Calculated properties

When rhombohedral Bi$_2$Te$_3$ (R$\bar{3}$m) is calculated with r²SCANh, the Debye temperature (Θ$_D$) is 131 K. In experiments on Bi2Te3 (R-3m), the Debye temperature is 155 K (rhombohedral).
We ran OFR2 on rock-salt PbSe (Fm-3m) and found that its frequency of the q = 0 transverse optical mode is 49.4 cm⁻¹. Experimentally, it has a zone-centre TO phonon of 44 cm⁻¹ (NaCl type, 77 K).
When CdCs$_2$Ge$_3$Se$_8$ (P2$_1$2$_1$2$_1$) (geometry: r2SCAN-rVV10) is calculated with G0W0@r²SCAN, the calculated direct band gap is 2.94 eV. When it is measured, the band gap is 2.49 eV (orthorhombic).
When gamma'-MoBi$_2$O$_6$ is calculated with HSE06 hybrid DFT, the enthalpy of formation is -1.55 eV per atom.
We ran r²SCAN0 on rock-salt RbF (Fm-3m) and found that its frequency of the q = 0 transverse optical mode is 160 cm⁻¹. In the lab, it shows a zone-centre TO phonon of 156 cm⁻¹ (infrared reflectivity oscillator fit).
We ran rVV10 on eta-TiNi3 (P63/mmc) and found that its volume per atom is 11.9 Å3/atom. Experimentally, it has a volume of 11.67 Å³/atom (diffraction).
When calciotantite (Ta$_4$CaO$_{11}$) is calculated with r²SCAN+rVV10, the E$_{coh}$ is 7.44 eV per atom.
We ran r²SCAN+rVV10 on 1:2 ordered perovskite Ta$_2$MgBa$_3$O$_9$ and found that its a-axis lattice constant is 5.760 Å and its lattice parameter c is 7.079 Å. When Ta2MgBa3O9 (P-3m1) is measured, a = 5.782, c = 7.067 Å (trigonal).
We ran r²SCAN+D4 on PrH2 (Fm-3m) and found that its volume per atom is 14.2 Å3/atom. Experiment gives it a volume of 13.99 Å³/atom (diffraction).
When Eu (Im$\bar{3}$m) is calculated with r2SCAN meta-GGA, the E$_{coh}$ is 2.18 eV per atom. In experiments on Eu (bcc, Im-3m), the cohesive energy is 1.86 eV per atom.
We ran DFT (PBEsol) on AlO(OH) (Pmn21) and found that its volume per atom is 7.0 Å3/atom. Measurements on it find a volume of 7.05 Å³/atom (diffraction).
We ran PBE+D3 on BaHo2CuO5 (Pnma) and found that its enthalpy of formation is -2.79 eV per atom.
We ran HSEsol on Fe$_2$LuO$_4$ (R$\bar{3}$m) and found that its Fe spin magnetic moment m$_s$ is 3.66 Bohr magnetons.
We ran revPBE+D3 on antimonselite (Sb$_2$Se$_3$) (remark: of the electrons alone, at long wavelengths) and found that its refraction index is 4.85 and its birefringence magnitude is 1.03. In the lab, it shows a refractive index of 4.05 (at 1550 nm, crystalline state, ellipsometry).
When Li$_2$B$_4$O$_7$ (I4$_1$cd) is calculated with revPBE, the static dielectric constant κ is 5.7. Experiment gives it a static permittivity of 9.5 (single crystal, for (110)-<001> SAW cut).
We ran vdW-DF2 on ZrCl3 (P63/mcm) and found that its Zr spin magnetic moment m$_s$ is 0.00 Bohr magnetons.
When OsCa$_3$LiO$_6$ (R$\bar{3}$c) is calculated with r²SCAN+rVV10, the E$_{coh}$ is 5.65 eV per atom.
When SrHI3O9 (P21/c) is calculated with HSE06 hybrid DFT, the calculated band gap E$_g$ is 4.73 eV.
When full-Heusler InMnCu$_2$ is calculated with optB86b-vdW, the volume per atom is 14.5 Å3/atom. Measurements on it find a volume of 15.02 Å³/atom (diffraction).
When α-NaFeO2-type BiKSe$_2$ is calculated with rev-vdW-DF2, the calculated band gap E$_g$ is 1.12 eV. When it is measured, the band gap is 1.09 eV (powder, diffuse reflectance).
When In$_2$Eu$_3$P$_4$ (Pnnm) is calculated with r2SCAN meta-GGA, the volume per atom is 25.1 Å3/atom. Experimentally, In2Eu3P4 (Pnnm) has a volume of 25.59 Å³/atom (90 K, diffraction).
We ran r²SCAN+rVV10 on cotunnite-type SrH2 (Pnma) and found that its enthalpy of formation is -0.69 eV per atom. As measured, it has a formation enthalpy of -180 kJ/mol, or -0.623 eV per atom (at 298 K).
When Al$_2$MnO$_4$ spinel is calculated with revPBE+D3 (remark: D3 may have made this false), the bulk modulus K is 186 GPa. Experimentally, Al2MnO4 (Fd-3m) has a bulk modulus of 200 GPa (single crystal, Brillouin scattering).
We ran DFT (PBEsol) on GaVCo$_2$ (Fm$\bar{3}$m) and found that its V spin magnetic moment m$_s$ is 0.23 Bohr magnetons.